B1 BaS, 3 GPa
functional: revTPSS
V/N: 31.0 Å³/atom
experiment: BaS (Fm-3m) at ambient pressure: volume 32.58 Å³/atom (diffraction)

monoclinic MgNb₂O₆ (P2/c, no. 13)
functional: SevenNet-0+D3(BJ) (machine-learned potential)
V/N: 11.7 Å³/atom
experiment: MgNb2O6 (Pbcn): volume 11.31 Å³/atom (diffraction)

orthorhombic KLaTi₂O₆ (Amm2, no. 38), 2 GPa
functional: DFT (PBE)
V/N: 12.1 Å³/atom

tetragonal La₂ScGaO₆ (P4/mmm, no. 123)
functional: DFT (PBEsol)
V/N: 12.3 Å³/atom

cubic perovskite CaTiO₃
functional: revTPSS
V/N: 11.7 Å³/atom
experiment: CaTiO3 (Pnma): volume 11.18 Å³/atom (diffraction)

hexagonal Lu₃Mn₃Ga₂Si (P6̄, no. 174)
functional: DFT (PBEsol)
V/N: 17.2 Å³/atom
experiment: Lu3Mn3Ga2Si (P-62m): volume 18.78 Å³/atom (diffraction)

hexagonal Ta₃Al₃C₅ (P6₃/mmc, no. 194), 10 GPa
functional: MACE-MPA-0 (machine-learned potential)
V/N: 10.8 Å³/atom

triclinic Li₂NiW₂O₈ (P1̄, no. 2), +1% isotropic strain within the (010) plane
functional: PET-OMat-S (machine-learned potential)
V/N: 11.0 Å³/atom
experiment: unstrained Li2NiW2O8 (P-1): volume 10.34 Å³/atom (diffraction)

monoclinic W₂TaSi₆ (C2/m, no. 12)
functional: PET-OMat-S (machine-learned potential)
V/N: 14.0 Å³/atom

monoclinic Nb₂TiVO₈ (Cm, no. 8)
functional: DFT (PBEsol)
V/N: 12.5 Å³/atom

ZnO (F-43m)
functional: DFT (PBEsol)
V/N: 11.8 Å³/atom
experiment: ZnO (P63mc): volume 11.80 Å³/atom (diffraction)

monoclinic TaNbC₂ (Cm, no. 8), uniaxial [001] strain of +0.5%
functional: PET-OMat-S (machine-learned potential)
V/N: 11.4 Å³/atom

HfZr2N3 (P-3m1), +0.5% uniaxial strain along [11-20]
functional: DFT (PBE)
V/N: 12.0 Å³/atom

Cd2Sn2SSe3 (R3m), -1% biaxial strain in the (10-10) plane
functional: DFT (LDA)
V/N: 22.9 Å³/atom

Al2Ga2SiO8 (C2/m)
functional: SevenNet-0 (machine-learned potential)
V/N: 10.2 Å³/atom

HfFeSi (Pnma)
functional: DFT (PBE)
V/N: 14.5 Å³/atom

tetragonal Li₂TaSe₂ (P4̄m2, no. 115)
functional: SevenNet-0 (machine-learned potential)
V/N: 20.6 Å³/atom

rhombohedral Cd₃InAlO₆ (R3m, no. 160)
functional: DFT (PBEsol)
V/N: 14.1 Å³/atom

orthorhombic MgGaB₂C₂ (Pmm2, no. 25)
functional: DFT (PBEsol)
V/N: 10.6 Å³/atom

tetragonal LiBi (P4/mmm, no. 123)
functional: r2SCAN+SOC
V/N: 24.1 Å³/atom

trigonal CdZn₃S₃Se (P3m1, no. 156), +3% isotropic strain within the (0001) plane
functional: PET-OMat-S (machine-learned potential)
V/N: 23.4 Å³/atom

trigonal CdZnS₂ (P3m1, no. 156)
functional: DFT (PBE)
V/N: 23.3 Å³/atom

monoclinic Co₄HfZrSi₄ (C2/m, no. 12), uniaxial [100] strain of -3%
functional: SevenNet-0 (machine-learned potential)
V/N: 13.4 Å³/atom

tetragonal ZrTiSe₄ (P4̄m2, no. 115), 1.5 GPa
functional: PET-MAD-S 1.6 (machine-learned potential)
V/N: 22.8 Å³/atom
experiment: ZrTiSe4 (P2/m) at ambient pressure: volume 23.13 Å³/atom (diffraction)

monoclinic W₂Mo₂S₇Se (Pm, no. 6), uniaxial [010] strain of -1%
functional: PET-OMAD-S+D3(BJ) (machine-learned potential)
V/N: 16.6 Å³/atom

hexagonal AlB₇P₈ (P6̄m2, no. 187), 3 GPa
functional: PBE+D3(BJ)
V/N: 14.9 Å³/atom

monoclinic PbCd₃Se₂Te₂ (Pm, no. 6)
functional: DFT (PBE)
V/N: 35.3 Å³/atom

hexagonal HfMoN₂ (P6̄m2, no. 187)
functional: PET-OMat-S (machine-learned potential)
V/N: 12.6 Å³/atom

wurtzite AlSb (P63mc)
functional: DFT (LDA)
V/N: 28.4 Å³/atom
experiment: AlSb (F-43m): volume 28.86 Å³/atom (diffraction)

rhombohedral ZnGeSe₂ (R3̄m, no. 166)
functional: DFT (LDA)
V/N: 19.4 Å³/atom

monoclinic V₄Ni₄GeSi₃ (Pm, no. 6)
functional: DFT (PBEsol)
V/N: 12.1 Å³/atom

CsMnI3 (P63/mmc), +3% biaxial strain in the (0001) plane
functional: DFT (PBE)
V/N: 44.5 Å³/atom
experiment: unstrained CsMnI3 (P63/mmc): volume 40.42 Å³/atom (diffraction)